Q: What does r2SCAN give for orthorhombic CeB2C2 in Pbam, orthorhombic?
A: The E_f is -0.42 eV per atom.

Q: What does PBE give for tetragonal MnAu4 in I4/m, tetragonal?
A: The shear elastic modulus is 30.5 GPa and the Young modulus is 85 GPa.

Task: estimate the r2SCAN+U result for FeCrRh2O6 in R3.
Answer: density 6.62 g cm⁻³ and ΔE vs. competing phases 5 meV atom⁻¹

Q: What does r2SCAN give for beta-sodium disulfide?
A: The ε_elec from r2SCAN is 3.66.

Q: What does r2SCAN give for cubic rubidium aluminate (RbAlO2) in Fd-3m, cubic?
A: The shear elastic modulus is 47 GPa and the Young modulus is 122 GPa.

Task: estimate the r2SCAN result for NaNiTiF7 in Imma.
Answer: V/N 14.2 Å³/atom

Task: estimate the r2SCAN result for tetragonal BiRhO4 in I41md, tetragonal.
Answer: density 8.45 g cm⁻³, ΔE vs. competing phases 118 meV atom⁻¹, energy of cohesion 4.11 eV per atom and Fermi-level density of states 0.34 per eV per atom

Task: estimate the PBE result for spinel magnesium scandium selenide.
Answer: V/N 25.3 Å³/atom

Task: estimate the HSEsol result for hexagonal KSnSb in P63mc, hexagonal.
Answer: V/N 35.6 Å³/atom
Experiment gives it a volume of 35.89 Å³/atom (diffraction).

Task: estimate the r2SCAN result for tetragonal Rb2BaPa2O7 in I4/mmm, tetragonal.
Answer: E_f -3.30 eV per atom

Q: What does r2SCAN+rVV10 give for rhombohedral Li5AuSb2 in R-3m, rhombohedral?
A: The magnetic moment is 0.00 μB per atom.

Task: estimate the r2SCAN result for tetragonal TaMo2Si6 in I4/mmm, tetragonal.
Answer: shear elastic modulus 177 GPa and Young modulus 415 GPa

Task: estimate the r2SCAN+U+rVV10 result for orthorhombic TlVHBr2 in Pmn21, orthorhombic.
Answer: density 5.46 g cm⁻³ and ΔE vs. competing phases 93 meV atom⁻¹

Q: What does HSE06 give for cubic Tl3SbSe3 in P213, cubic?
A: The calculated lowest direct bandgap is 1.69 eV.

Q: What does r2SCAN give for triclinic Cu2MgO4 in P-1, triclinic (element: Li)?
A: The calculated bandgap of the Li-filled structure is 0.40 eV.

Q: What does r2SCAN+U give for rhombohedral Zn3FeScO6 in R3m, rhombohedral?
A: The magnetic moment is 0.00 μB per atom.